Simulation summary

| compound | symmetry | case | method | remark | result | measured |
|---|---|---|---|---|---|---|
| YbMg2Bi2 | P-3m1, trigonal | - | PBE | without LO-TO splitting | top optical phonon 217 cm-1 | - |
| MnCo2NiB4 | Pm, monoclinic | - | MACE-MPA-0 (machine-learned potential) | - | volume 7.9 Å³/atom | - |
| GeSi3 | Pmn21 | +3% biaxial strain in the (010) plane, other dimensions held | GFN1-xTB (tight binding) | without LO-TO splitting | top optical phonon 388 cm-1 | Si0.75Ge0.25 (diamond-type random alloy, Fd-3m): highest zone-centre phonon = 502 cm⁻¹ (film, 300 K, Raman scattering) |
| ReTcO6 | P4/mmm, tetragonal | - | optB88-vdW | - | elastic constant C33 603.2 GPa; elastic constant C44 65.12 GPa | - |
| ordered HgS0.25Se0.75 | P3m1, trigonal | - | r²SCAN | - | volume 28.8 Å³/atom | - |
| VSnS4 | - | isolated sheet, biaxial strain ε∥ = +2% | WC | - | density of states within about 0.2 eV of the Fermi level 0.412 states/eV per atom; spin polarisation near the Fermi level 59.76 %; largest spin moment on one atom 0.683 μB | - |
| ordered In0.5Ga0.5P0.5Sb0.5 | R3m, rhombohedral | [0001] axis strained uniaxially by -2.4% | TPSS | - | density of states within about 0.2 eV of the Fermi level 0.132 states/eV per atom | - |
| Bi2FeAlO6 | R3, rhombohedral | - | AM05 | - | calculated band gap 0.88 eV | - |
| Nb2O5 | Pbam, orthorhombic | fixed V2O5 cell | PBEsol+U | - | calculated smallest direct gap 2.492 eV | unstrained Nb2O5 (orthorhombic, Pbam): band gap = 3.5 eV |
| RhNi2Cu2 | I4/mmm, tetragonal | - | PET-OMat-S (machine-learned potential) | - | energy of formation 0.09 eV/atom | - |
| rock salt MgO | - | +1.5% biaxial strain parallel to (111) | rigid-ion Morse (force field) | - | energy relative to the unstrained cell 4.432 meV/atom; mean in-plane stress, positive in tension 4.847 GPa | - |
| AlBNAs | P-6m2 | - | PET-OMat-S+D3(BJ) (machine-learned potential) | - | lowest optical phonon at the zone centre (negative if imaginary) -127.2 cm⁻¹ | - |
| BaSi | Cmcm, orthorhombic | - | r²SCAN | - | energy of formation -0.53 eV/atom | formation enthalpy = -100.2 kJ/mol (powder, Knudsen effusion vapour pressures) |
| CsInBrF2 | Imm2 | - | PBE | - | volume 28.3 Å³/atom | - |
| ordered SrZr0.5Hf0.5O3 | Amm2, orthorhombic | under 4 GPa | PBE | - | longest distance from O to its first shell of neighbours 2.092 Å; change in volume -2.526 % | - |
| Ni3Zn3Ge2 | Pmm2, orthorhombic | - | LDA+SOC | - | volume 12.1 Å³/atom | - |
| Ca2ZrTiO6 | Amm2 | - | PBEsol | - | energy relative to the P4/mmm structure -44.05 meV/atom | - |
| RuWO5 | Amm2, orthorhombic | +2.25% biaxial strain parallel to (010) | r²SCAN | - | lattice constant a 3.825 Å; lattice constant b 3.873 Å; lattice constant c 12.64 Å; density 6.474 g/cm³; mean distance to the nearest neighbour 1.899 Å; shortest distance from Ru to its first shell of neighbours 1.912 Å | - |
| FePtPdNi | Pmmm, orthorhombic | +0.75% biaxial strain parallel to (010) | PBEsol | - | net moment 1.16 μB/atom | - |
| ordered KTa0.5Nb0.5O3 | R3m, rhombohedral | +1.5% biaxial strain parallel to (0001) | PET-OMAD-S (machine-learned potential) | - | volume 13.0 Å³/atom | - |
| CoNiGeSi | P21, monoclinic | [010] axis strained uniaxially by +2.4% | PBE | - | volume 12.1 Å³/atom | - |
| GaAlNP | P3m1, trigonal | +2% biaxial (0001) strain at constant perpendicular cell length | LDA | - | lowest optical phonon at the zone centre (negative if imaginary) 118.7 cm⁻¹ | - |
| SnGeSbGaS5 | P3m1, trigonal | - | r2SCAN+rVV10 | doubtful: it includes the strain energy of another functional's geometry | energy of formation -0.40 eV/atom | - |
| Ga6N3P2As | P3m1, trigonal | +2.4% biaxial strain parallel to (0001) | r²SCAN | - | lattice constant a 3.628 Å; lattice constant c 17.41 Å; density 4.997 g/cm³; mean distance to the nearest neighbour 2.102 Å; shortest distance from As to its first shell of neighbours 2.349 Å; longest distance from As to its first shell of neighbours 2.457 Å | - |
| face-centered cubic K | - | - | PBE+D3(BJ) | - | elastic constant C44 3.13 GPa | - |
| Al2Pb | I4/mmm, tetragonal | - | PBE | - | density of states within about 0.2 eV of the Fermi level 0.482 states/eV per atom; mean Fermi velocity 11.07 10⁵ m/s | - |
| AlB3N4 | P-43m, cubic | - | LDA | - | volume 6.8 Å³/atom | - |
| CdZnTe2 | R3m | -1% uniaxial strain along [11-20] | PBE | - | mean transverse strain 0.295 % | - |
| AgCoCuBi | P3m1, trigonal | - | PBEsol | - | volume 17.5 Å³/atom | - |
| ordered In0.5Ga0.5P0.25Sb0.25As0.5 | C2, monoclinic | - | PBE | - | lattice constant a 13.32 Å; lattice constant b 6.041 Å; lattice constant c 6.040 Å; density 5.124 g/cm³; mean distance to the nearest neighbour 2.512 Å; β of the conventional cell 116.4 ° | - |
| AlCu | P-6m2, hexagonal | [1-100] axis strained uniaxially by +1% | PBE | without LO-TO splitting | top optical phonon 301 cm-1 | - |
| Pt2NBr | P-4m2 | - | MACE-MPA-0 (machine-learned potential) | doubtful: it relaxed to a cell whose proportions differ from the given one's by over 8% | lowest optical phonon at the zone centre (negative if imaginary) 53.95 cm⁻¹ | - |